{"compound": "BaCaTi2O6", "space_group": "Imm2", "system": "-1% biaxial strain in the (001) plane", "method": "DFT-PBEsol", "a [Å]": 5.504, "b-axis length [Å]": 7.724, "lattice parameter c [Å]": 5.690, "mass density [g/cm3]": 5.068, "average nearest-neighbour interatomic distance [Å]": 2.012, "minimum distance from O to its nearest neighbors [Å]": 1.857}
{"compound": "PtPb4", "space_group": "P4/nbm", "system": "at 3 GPa", "method": "DFT-PBEsol", "a [Å]": 6.640, "lattice parameter c [Å]": 5.751, "mass density [g/cm3]": 13.41, "average nearest-neighbour interatomic distance [Å]": 2.869, "minimum distance from Pb to its nearest neighbors [Å]": 2.869, "longest center-to-vertex distance in the Pb coordination polyhedron [Å]": 3.692, "experiment": "PtPb4 (P4/nbm) at ambient pressure: a = 6.666, c = 5.978 Å (powder X-ray diffraction)"}